First-principles data

formula & symmetry & experiment & functional & remark & result \\
\hline
Li2BaSrSb2 & Pmn21 & - & HSE06 hybrid DFT & - & theoretical least direct gap 1.11 eV \\
trigonal Rb2CaHf11N16 & P-3m1 & - & HSE06 hybrid DFT & - & theoretical least direct gap 2.62 eV \\
Rb2ScInO4 & C2/m & - & HSE06 hybrid DFT & - & theoretical least direct gap 4.49 eV \\
monoclinic Li2PbCl6 & C2/m & - & HSE06 hybrid DFT & - & theoretical least direct gap 2.90 eV \\
monoclinic PbGeS2 & P2_1/m & - & HSE06 hybrid DFT & - & theoretical least direct gap 1.19 eV \\
tetragonal ErSF & P4/nmm & - & HSE06 hybrid DFT & 4f levels left out & theoretical least direct gap 2.23 eV \\
tetragonal TlAlSe2 & I4/mcm & - & HSE06 hybrid DFT & - & theoretical least direct gap 1.13 eV; density 6.03 g/cm³; energy above competing phases 17 meV/atom \\
cubic perovskite CsMgCl3 & - & CsMgCl3 (P63/mmc): band gap = 8.5 eV & HSE06 hybrid DFT & - & theoretical least direct gap 5.84 eV \\
rhombohedral HgTiO3 & R-3c & - & HSE06 hybrid DFT & - & theoretical least direct gap 2.79 eV \\
RbTmO2 & R-3m & - & HSE06 hybrid DFT & 4f levels left out & theoretical least direct gap 5.36 eV \\
monoclinic PbMgI4 & C2/m & - & HSE06+D3 & - & theoretical least direct gap 3.43 eV; density 5.59 g/cm³; energy above competing phases 22 meV/atom \\
trigonal Hf2GeS6 & P-3m1 & - & HSE06 hybrid DFT & - & theoretical least direct gap 1.99 eV \\